First-principles data

crystal	space group	case	functional	atomic volume [A^3/atom]	lab value
AlB5N6	Cm	under biaxial strain of +0.8% in the (001) plane	DFT-LDA	6.6	-
cubic fluorite SnO2	-	-	SevenNet-0 (machine-learned potential)	11.4	SnO2 (P42/mnm): volume = 11.97 Å³/atom (diffraction)
Pb2Si3C5	P3m1	-	DFT (PBE)	13.6	-
zinc-blende CdS	-	-	PW91	26.1	volume = 24.81 Å³/atom (diffraction)